When a neutral Se vacancy (next to 1 Hf and 2 Zr) in Hf2ZrSe6 (C2/m) (27-atom cell) is calculated with PBE+D3(BJ) (remark: doubtful), the total spin magnetic moment of the cell is 0.274 Bohr magnetons and the largest local spin magnetic moment μ_spin is 0.071 Bohr magnetons. We ran DFT (PBEsol) on ordered GaP0.5Sb0.5(11-20) (P3m1, #156) (4.1 Å film) and found that its E_vac − E_CBM is 3.88 eV. We ran HSE06 hybrid DFT on a (001) film of KI (about 10 Å thick) and found that its E_vac − E_CBM is 1.40 eV. When an atomically thin sheet of 3R-NbSe2 (1 layer) is calculated with DFT-LDA, the work function φ is 5.85 eV. Experiment gives NbSe2 (P63/mmc) a work function of 5.9 eV. When ordered Ba0.5Sr0.5TiO3 (P4/mmm, #123) is calculated with DFT (PBEsol), the unit-cell edge length a is 5.576 Å, the unit cell dimension c is 3.937 Å, the crystallographic density Dx is 5.653 g cm⁻³, the nearest-neighbor distance averaged over all atoms is 2.131 Å and the average distance d_avg from Ti to the 6 nearest atoms is 1.971 Å. We ran DFT-LDA on a (11-20)-oriented slab of Ta2C (about 8 Å thick, with Hf for the outermost Ta) and found that its density of electronic states g(E) within roughly 0.2 eV on either side of the Fermi level is 0.899 states/eV per atom. We ran RPBE on Sr2MgB2O6 (C2/m, #12) and found that its calculated band gap is 4.97 eV. Measurements on it find an optical gap of 7.21 eV (single crystal, UV cut-off edge in transmission). When V_N^{0} (next to 3 Hf and 3 Zr) in HfZr2CN2 (P3m1, #156) (24-atom cell) is calculated with DFT (PBE), the density of electronic states g(E) within roughly 0.4 eV on either side of the Fermi level is 0.301 states/eV per atom. We ran WC on a neutral Ni-on-Si antisite in NiSi2 (Fm-3m) (24-atom cell, Ni-rich) (remark: doubtful: it includes the strain energy of another functional's geometry) and found that its formation energy E_f is -0.90 eV. We ran DFT (PBEsol) on Sr_Ba in Ba2TiNbO6 (P4/mmm, #123) (1 in 6) (remark: doubtful: it includes the strain energy of another functional's geometry) and found that its substitution energy E_sub is 0.01 eV. We ran DFT (PBE) on NbMn(10-10) (R-3m, #166) (3.5 Å film) (remark: doubtful) and found that its work function φ is 4.31 eV. When CoNiCu2 (Pmmm, #47) is calculated with MACE-MPA-0 (machine-learned potential), the softest optical mode frequency at q = 0 (negative if unstable) is 97.48 1/cm. We ran DFT (PBEsol) on SrPbHfTiO6 (Pmmm, #47) and found that its heat of formation is -2.86 eV per atom. When Cs5AgSe3 (P-62m, #189) is calculated with DFT (PBE), the mean atomic volume is 47.7 Å3/atom. When Na substituting for K in K2LiAgS2 (P-4m2) (1 in 8) is calculated with HSE06@PBE, the calculated largest gap near EF is 2.317 eV and the calculated HOMO-LUMO gap is 2.317 eV. We ran HSE06@PBE on the (100) surface of In2AlP3 (I-4m2) (8.1 Å film) and found that its ionization energy is 5.76 eV.